[DFT (LDA)] Al2InBSb4 [R3m, #160]: density of electronic states g(E) within roughly 0.2 eV on either side of the Fermi level = 0.059 states/eV per atom
[DFT-r2SCAN] Cu2Mg2Ba3P4 [P-3m1, #164] (remark: without LO-TO splitting): highest phonon wavenumber at q = 0 (without LO–TO splitting) = 346 cm^-1
[DFT-PBEsol] IrNaTe2 [P-3m1, #164]: average volume per atom = 24.8 A^3/atom
[DFT-r2SCAN] CdBa2B2O6 [C2/m, #12], under uniaxial strain of +3% in the [010] direction, other dimensions fixed: static εr = 13.6
[HISS] AlCo2La2 [Immm, #71]: lowest Γ-point phonon frequency excluding acoustic modes (imaginary reported as negative) = 76.45 cm^-1
[DFT-r2SCAN] HgZnSe2 [Cm, #8], +2% axial strain in the [001] direction: a = 15.47 Å, unit-cell parameter b = 4.122 Å, c lattice constant = 7.415 Å, density = 6.738 g cm⁻³, average nearest-neighbor distance ⟨dNN⟩ = 2.518 Å, shortest Se–neighbor distance in the first coordination shell = 2.454 Å
[DFT-PBEsol] Cu2Rb2SSe [Amm2, #38]: average volume per atom = 30.7 A^3/atom
[DFT-PBEsol] PbBaBO3Br [P3, #143], under biaxial strain of -2.4% in the (0001) plane: strain energy = 6.659 meV atom⁻¹, average in-plane stress (tensile positive) = -2.001 GPa
[DFT-PBEsol] CsLi2Sb [Fm-3m]: density = 4.117 g cm⁻³, average nearest-neighbor distance ⟨dNN⟩ = 3.277 Å, a = 7.567 Å, average distance from the Cs site to its 8 nearest neighbors = 3.277 Å
[HSE06+D3(BJ)] BiAsTe3 [Cm, #8]: calculated VBM–CBM gap = 0.52 eV
[GAM] WHgN2 [P6_3/mmc, #194]: density of electronic states g(E) within roughly 0.2 eV on either side of the Fermi level = 0.531 states/eV per atom
[r2SCAN+SOC] Na2RbSbSeS3 [Cm, #8], cell parameters taken from CsNa2SbSeS3: calculated VBM–CBM gap = 2.44 eV
[DFT-PBEsol] monoclinic HfO2, -1.2% axial strain in the [100] direction: average volume per atom = 11.2 A^3/atom; vs expt.: unstrained HfO2 (P21/c): volume = 11.53 Å³/atom (diffraction)
[DFT-PBEsol] CoNiCu2 [P4/mmm, #123]: elastic stiffness coefficient c12 = 178.2 GPa, elastic stiffness coefficient c13 = 168.5 GPa, elastic stiffness coefficient c33 = 230.3 GPa, elastic stiffness coefficient c44 = 113.0 GPa, maximum local spin moment = 1.577 Bohr magnetons, νH = 0.345
[DFT-r2SCAN] Sn2TiSrBa2O9 [P-3m1, #164] (remark: doubtful: the cell and its end members may not have kept one structure): energy relative to the composition-weighted average of Ba3TiSn2O9 and Sr3TiSn2O9 in their P-3m1 forms = 3.409 meV atom⁻¹
[rVV10] SnAlTe3 [P-31m, #162], under biaxial strain of -1% in the (0001) plane (remark: without LO-TO splitting): highest phonon wavenumber at q = 0 (without LO–TO splitting) = 257 cm^-1
[MACE-MPA-0 (machine-learned potential)] RuMnCo2Sc2Ge4 [C222, #21] (remark: not the ground state; without LO-TO splitting): highest phonon wavenumber at q = 0 (without LO–TO splitting) = 297 cm^-1
[rVV10] SnTiZrS6 [P3m1, #156], +2% axial strain in the [11-20] direction (remark: doubtful: the cells may differ in a second way, such as a distortion that only some of them made, so their differences needn't come from the stated change): strain energy = 2.851 meV atom⁻¹
[AM05] Nb2HfSi6 [C222, #21]: density of electronic states g(E) within roughly 0.2 eV on either side of the Fermi level = 0.227 states/eV per atom
[DFT-r2SCAN] CdBeSe2 [Cm, #8]: static εr = 9.5
[PBEsol+U] MoNb2O8 [Cm, #8]: conduction-band effective mass = 1.04 m₀
[DFT-PBEsol] Ag4LaCa [Imm2, #44]: average volume per atom = 22.9 A^3/atom
[MACE-MPA-0 (machine-learned potential)] Ir2Mn [Cmmm, #65]: bulk elastic modulus = 243 GPa
[r2SCANh+SOC] AlInBaTe4 [P4/nbm, #125]: calculated VBM–CBM gap = 1.54 eV